DFT results

When YLuSe2F2 [R-3m] (-0.8% isotropic strain within the (0001) plane) is calculated with LDA (VWN), the calculated direct band gap is 2.472 eV.

We ran rSCAN on GaP and found that its calculated direct band gap is 2.255 eV. In the lab, it shows a smallest direct gap of 2.78 eV (zincblende, 300 K, at zone centre).

We ran HSE06@PBE on ordered Mg0.5Zn0.5O [P3m1] and found that its calculated direct band gap is 3.703 eV. Experiment gives Mg0.5Zn0.5O (alloy, P63mc) a band gap of 4.5 eV (film).

When Pb3ZrTi2O9 [P4/mmm] is calculated with PBE0, the calculated direct band gap is 3.756 eV.

We ran HSE06@PBE on ordered WS0.5Se0.5Te [P3m1] and found that its calculated direct band gap is 1.497 eV.

When KYBiTaO6 [P4mm] is calculated with LAK, the calculated direct band gap is 2.305 eV.

We ran GGA-PBE on InP [P6_3mc] (constrained to the InAs lattice) (remark: doubtful: the gap is so narrow that the bands may be crossed or inverted) and found that its calculated direct band gap is 0.142 eV. Measurements on InP (P63mc) find a band gap of 1.42 eV (nanostructure, 300 K, photoluminescence).

We ran HSE06@PBE on In4GeO8 [C2/m] and found that its calculated direct band gap is 2.840 eV.

We ran HSE06@PBE on GaS [R3m] (constrained to the GaSe lattice) and found that its calculated direct band gap is 1.556 eV. As measured, unstrained GaS (P63/mmc) has a smallest direct gap of 2.83 eV (single crystal, 298 K, peak position, possibly excitonic, reflection peak).

When 1T-ZrSe2 [P-3m1] is calculated with LDA (remark: doubtful: the gap is so narrow that the bands may be crossed or inverted), the calculated direct band gap is 0.968 eV. Experimentally, it has a smallest direct gap of 1.61 eV.

We ran LAK on GeO2 [Pa-3] (under 3 GPa pressure) and found that its calculated direct band gap is 1.938 eV. In experiments on GeO2 (rutile, P42/mnm) at ambient pressure, the band gap is 4.68 eV (10 K, optical absorption).

We ran HSEsol on CuInSe2 [P-4m2] (at 1 GPa) and found that its calculated direct band gap is 0.631 eV. In the lab, CuInSe2 (I-42d) at ambient pressure shows a band gap of 1.04 eV (298 K).

When ordered HfS0.4Se1.6 [P-3m1] (+3% biaxial strain in (0001), no Poisson relaxation) is calculated with GGA-PBE, the calculated direct band gap is 1.237 eV.

We ran LDA on ordered W0.5Mo0.5S2 [Pm] and found that its calculated direct band gap is 1.600 eV. When W0.5Mo0.5S2 (alloy, P63/mmc) is measured, the smallest direct gap is 1.92 eV (80 K, reflectance).

We ran r2SCAN+rVV10 on ordered Sc0.6In0.2Al0.2N [Cm] (+3.6% biaxial strain in (100), no Poisson relaxation) and found that its calculated direct band gap is 1.710 eV.

When SiO2 [Fd-3m] is calculated with HSE06, the calculated direct band gap is 7.115 eV. In the lab, SiO2 (P42/mnm) shows an optical gap of 8.75 eV (single crystal, 290 K, optical absorption threshold).

When CsSnCl2Br [P4/mmm] is calculated with GW (G0W0@PBE), the calculated direct band gap is 1.272 eV. In the lab, CsSnCl2Br (alloy, Pm-3m) shows a band gap of 2.42 eV (diffuse reflectance).

When half-Heusler TiPtSn (+3% biaxial strain in (001), no Poisson relaxation) is calculated with HSE06, the calculated direct band gap is 2.006 eV.

When ordered Ba1.5Sr0.5OCl2 [Cm] is calculated with HSE06@PBE, the calculated direct band gap is 5.088 eV.

We ran GW (G0W0@PBE) on w-BN and found that its calculated direct band gap is 10.34 eV. When BN (hexagonal layered, P63/mmc) is measured, the smallest direct gap is 6.36 eV (film, 300 K, photocurrent excitation spectroscopy).

We ran r²SCAN on In2PAs [P3m1] (+3% biaxial strain in the (0001) plane, other dimensions held) and found that its calculated direct band gap is 0.170 eV.

When LaGaO3 [Pm-3m] is calculated with HSE06@PBE, the calculated direct band gap is 5.327 eV. Experimentally, LaGaO3 (Pnma) has a band gap of 4.4 eV.

We ran GGA-PBEsol on ordered ZnS0.5Se0.5 [P-4m2] and found that its calculated direct band gap is 1.545 eV.

We ran GW (G0W0@PBEsol) on ordered Sc0.5In0.5N [R-3m] (under 12 GPa pressure) and found that its calculated direct band gap is 3.903 eV.